{"formula": "orthorhombic IrAl2", "sg": "Immm, No. 71", "xc": "DFT (LDA)", "V/N [A^3/atom]": 13.6}
{"formula": "orthorhombic ZrTa2C", "sg": "Cmmm, No. 65", "case": "-1% (001) biaxial strain", "xc": "HISS", "density of electronic states g(E) within roughly 0.2 eV on either side of the Fermi level [states/eV per atom]": 0.412, "mean Fermi velocity ⟨v_F⟩ [10⁵ m/s]": 5.133, "energy relative to the unstrained structure [meV/atom]": 5.109, "average in-plane normal stress (+ tensile, − compressive) [GPa]": -5.159}
{"formula": "trigonal HgSiSbH", "sg": "P3m1, No. 156", "xc": "rev-vdW-DF2", "V/N [A^3/atom]": 27.3}
{"formula": "SnPb3STe3", "sg": "Pmm2", "xc": "hybrid DFT (HSE06)", "calculated E_g^dir [eV]": 0.462}
{"formula": "triclinic ordered Sn0.25Ge0.75S2", "sg": "P1, No. 1", "xc": "PBEsol+D3(BJ)", "mixing energy relative to SnS2 and GeS2 in the Pna21 structure [meV/atom]": -0.719}
{"formula": "rhombohedral ordered Sc0.25Al0.75N", "sg": "R3m, No. 160", "xc": "AM05", "mean electronic dielectric constant ε_∞": 5.391, "n_avg (long-wavelength limit, mean over directions)": 2.322, "extraordinary minus ordinary refractive index": -0.055}
{"formula": "MgCdSe2", "sg": "R3m", "xc": "DFT (r2SCAN)", "lattice constant a [Å]": 4.275, "c-axis length [Å]": 20.89, "density [g/cc]": 4.439, "mean NN distance [Å]": 2.594}
{"formula": "monoclinic Cu3SbTe4", "sg": "C2/m, No. 12", "xc": "hybrid DFT (HSE06)", "calculated E_g [eV]": 0.00}
{"formula": "tetragonal AgPd", "sg": "I4_1/amd, No. 141", "xc": "DFT (PBEsol)", "calculated E_g [eV]": 0.00}
{"formula": "hexagonal BaAuO2", "sg": "P6_3/mmc, No. 194", "xc": "DFT (PBEsol)", "density of electronic states g(E) within roughly 0.2 eV on either side of the Fermi level [states/eV per atom]": 1.450, "Hill shear modulus [GPa]": 10.89, "modulus of elasticity (Hill average) [GPa]": 30.55, "elastic stiffness c11 [GPa]": 64.63, "elastic stiffness c12 [GPa]": 36.74, "elastic stiffness c13 [GPa]": 45.63}
{"formula": "K3ZnF6", "sg": "P-1", "xc": "DFT (LDA)", "remark": "doubtful: a missing or small moment may come from starting with too little spin, or none", "density of electronic states g(E) within roughly 0.2 eV on either side of the Fermi level [states/eV per atom]": 1.000}
{"formula": "cubic Rb2PdH6", "sg": "Fm-3m, No. 225", "case": "+1.6% uniaxial deformation along [110]", "xc": "DFT (PBEsol)", "lowest zone-center optical phonon frequency (negative if imaginary) [1/cm]": 72.58, "mean electronic dielectric constant ε_∞": 2.840, "n_avg (long-wavelength limit, mean over directions)": 1.685}
{"formula": "rhombohedral HfSeH2", "sg": "R-3m, No. 166", "xc": "r2SCAN+D3(BJ)", "heat of formation [eV per atom]": -0.87}
{"formula": "hexagonal LaAuGe", "sg": "P-6m2, No. 187", "xc": "DFT (r2SCAN)", "density of electronic states g(E) within roughly 0.2 eV on either side of the Fermi level [states/eV per atom]": 0.558, "mean Fermi velocity ⟨v_F⟩ [10⁵ m/s]": 3.136}
{"formula": "hexagonal Ni3N", "sg": "P6_322, No. 182", "xc": "PET-OMAD-S (machine-learned potential)", "lowest zone-center optical phonon frequency (negative if imaginary) [1/cm]": 157.1}
{"formula": "tetragonal NiCuSn4", "sg": "P4/mmm, No. 123", "xc": "HSE12s", "V/N [A^3/atom]": 21.1}
{"formula": "Ge2C", "sg": "I-4m2", "xc": "DFT (r2SCAN)", "density of electronic states g(E) within roughly 0.4 eV on either side of the Fermi level [states/eV per atom]": 0.050}
{"formula": "hexagonal Lu4SnC2As", "sg": "P-6m2, No. 187", "xc": "PET-OMat-S (machine-learned potential)", "V/N [A^3/atom]": 19.9}
{"formula": "tetragonal Cs2MgPbS4", "sg": "I-42m, No. 121", "xc": "PBEsol+D3", "heat of formation [eV per atom]": -1.14}
{"formula": "tetragonal ScTiCu4In2", "sg": "P4/mmm, No. 123", "xc": "hybrid DFT (HSE06)", "bulk modulus B [GPa]": 112}
{"formula": "trigonal Co3Ag2Ru3", "sg": "P3m1, No. 156", "xc": "DFT (PBEsol)", "remark": "not the ground state; without LO-TO splitting", "maximum zone-center phonon frequency (no LO-TO splitting) [1/cm]": 292}
{"formula": "tetragonal BaSr2Hf3O9", "sg": "P4/mmm, No. 123", "xc": "DFT (r2SCAN)", "V/N [A^3/atom]": 14.2}
{"formula": "tetragonal LaPO4", "sg": "I4_1/a, No. 88", "case": "fixed LaAsO4 cell", "xc": "r2SCAN+D3(BJ)-ATM", "lowest zone-center optical phonon frequency (negative if imaginary) [1/cm]": 91.30, "mean electronic dielectric constant ε_∞": 3.491, "n_avg (long-wavelength limit, mean over directions)": 1.868, "extraordinary minus ordinary refractive index": 0.002, "experiment": "unstrained LaPO4 (monazite, P21/c): refractive index = 1.785 (at 589 nm, least principal value)"}
{"formula": "rhombohedral PbAl2HfSe6", "sg": "R-3, No. 148", "xc": "DFT (PBEsol)", "mean electronic dielectric constant ε_∞": 9.702, "n_avg (long-wavelength limit, mean over directions)": 3.115}
{"formula": "trigonal NaScSSe", "sg": "P3m1, No. 156", "xc": "DFT (PBEsol)", "heat of formation [eV per atom]": -1.61}
{"formula": "triclinic V2O5", "sg": "P-1, No. 2", "xc": "PET-OMAD-S+D3(BJ) (machine-learned potential)", "V/N [A^3/atom]": 12.4, "experiment": "V2O5 (Pmmn): volume = 12.80 Å³/atom (292 K, diffraction)"}
{"formula": "tetragonal LaZn4Ag2", "sg": "I4/mmm, No. 139", "xc": "SCAN", "density of electronic states g(E) within roughly 0.2 eV on either side of the Fermi level [states/eV per atom]": 0.276}
{"formula": "rhombohedral SrLa2SnO6", "sg": "R3, No. 146", "xc": "DFT (PBEsol)", "Hill shear modulus [GPa]": 44.14, "modulus of elasticity (Hill average) [GPa]": 116.1, "elastic stiffness c11 [GPa]": 209.3, "elastic stiffness c12 [GPa]": 114.1, "elastic stiffness c13 [GPa]": 70.01}
{"formula": "trigonal Al2B2P3As", "sg": "P3m1, No. 156", "case": "shear strain of +1.5% between the [0001] and [11-20] directions", "xc": "PBEsol+D3(BJ)", "remark": "doubtful: the gap is so narrow that the bands may be crossed or inverted", "calculated E_g^dir [eV]": 0.389}
{"formula": "rhombohedral CuZr2N", "sg": "R3m, No. 160", "xc": "PET-OMat-S (machine-learned potential)", "V/N [A^3/atom]": 15.6}
{"formula": "SnGe3Si6", "sg": "R3m", "case": "+2.4% biaxial strain in the (0001) plane", "xc": "DFT (r2SCAN)", "lattice strain perpendicular to the (0001) planes [%]": -0.865}
{"formula": "trigonal SrCaCdI6", "sg": "P312, No. 149", "xc": "r2SCAN+D4", "harmonic average of the effective mass of holes over crystal directions [m_e]": 0.815, "mixing energy relative to Ca2CdI6 and Sr2CdI6 in the P-31m structure [meV/atom]": 1.565}